Computed values

We ran HSE06 on ordered Mg₀.₅Zn₀.₅Cl₂ in P2₁/c, No. 14 and found that its calculated Eg^dir is 5.97 eV. When VBO₄ in I4̄, No. 82 is calculated with r²SCAN+U, the calculated Eg^dir is 3.34 eV. When Y₅Ni₄AuSnSb₄ in I4̄, No. 82 is calculated with HSE06, the calculated Eg^dir is 0.94 eV. We ran HSE06 on delafossite CuScO2 in R-3m and found that its calculated Eg^dir is 3.68 eV, its D_calc is 4.56 g/cm3 and its energy above the convex hull of competing phases is -13 meV atom⁻¹. Experimentally, it has an optical gap of 3.88 eV (3-layer polytype, powder, UV-vis absorption spectra). We ran r²SCANh on In3Sn3RuSi2AsO8 in R3 and found that its calculated Eg^dir is 2.18 eV, its calculated band-gap energy (incl. SOC) is 2.18 eV, its D_calc is 6.12 g/cm3 and its energy above the convex hull of competing phases is 180 meV atom⁻¹. When RbPd₂S₃ in R3̄m, No. 166 is calculated with HSE06, the calculated Eg^dir is 1.81 eV. When Bi₈SiF₆ in P422, No. 89 is calculated with HSE06, the calculated Eg^dir is 0.80 eV. We ran HSE06 on potassium pentavanadate (K₃V₅O₁₄) in P31m, No. 157 and found that its calculated Eg^dir is 3.61 eV. When Pd₃P₄S₂ in Pbca, No. 61 is calculated with HSE06+D3, the calculated Eg^dir is 1.63 eV, the D_calc is 5.56 g/cm3 and the energy above the convex hull of competing phases is 11 meV atom⁻¹. When NaInSb₃As in Pnma, No. 62 is calculated with HSE06, the calculated Eg^dir is 0.94 eV. We ran HSE06 on Dy9S8F11 in Imm2 (remark: 4f levels left out) and found that its calculated Eg^dir is 2.18 eV. When Lu₂CdS₄ in Fd3̄m, No. 227 is calculated with HSE06, the calculated Eg^dir is 2.13 eV and the calculated band-gap energy (incl. SOC) is 2.07 eV. As measured, Lu2CdS4 (Fd-3m) has a band gap of 2.5 eV (powder, 300 K, optical). We ran HSE06 on ScSbS₃ in Pnma, No. 62 and found that its calculated Eg^dir is 2.06 eV. When lithium peroxide (Li₂O₂) in Pbca, No. 61 is calculated with r2SCAN, the calculated Eg^dir is 4.32 eV. When Li2O2 (P63/mmc) is measured, the optical gap is 3.0 eV (powder, 295 K, UV/Vis diffuse reflectance). We ran HSE06 on AgScS₂ in Fd3̄m, No. 227 and found that its calculated Eg^dir is 2.68 eV and its calculated band-gap energy (incl. SOC) is 2.29 eV. We ran HSE06 on RbBiF₄ in Ama2, No. 40 and found that its calculated Eg^dir is 6.31 eV. When LiGaAl₂GeAs₄ in R3m, No. 160 is calculated with HSE06, the calculated Eg^dir is 1.23 eV. We ran HSE06 on aluminum nitride (AlN) in I4̄3d, No. 220 and found that its calculated Eg^dir is 3.96 eV. In experiments on AlN (F-43m), the smallest direct gap is 5.93 eV (film, spectroscopic ellipsometry). When nitrogen(III) fluoride (NF₃) in R3c, No. 161 is calculated with HSE06, the calculated Eg^dir is 9.05 eV. We ran HSE06 on ordered TaNiIn₀.₅Ga₀.₅ in P4̄m2, No. 115 and found that its calculated Eg^dir is 0.28 eV. When rock-salt scandium mononitride in Fm3̄m, No. 225 is calculated with r²SCANh, the calculated Eg^dir is 1.94 eV and the D_calc is 4.32 g/cm3. In the lab, ScN (Fm-3m) shows a smallest direct gap of 2.1 eV (rock-salt) and a density of 4.298 g/cm³ (X-ray). When PbSnS₃ in Pnma, No. 62 is calculated with HSE06, the calculated Eg^dir is 1.64 eV and the calculated band-gap energy (incl. SOC) is 1.56 eV. In the lab, it shows a band gap of 1.05 eV (orthorhombic). When GaGeAsSe in R3m, No. 160 is calculated with r²SCAN+rVV10, the calculated Eg^dir is 1.08 eV. When c-boron nitride is calculated with HSE06, the calculated Eg^dir is 10.61 eV. Measurements on BN (hexagonal (layered), P63/mmc) find a smallest direct gap of 6.42 eV (film, 300 K, photocurrent excitation spectroscopy).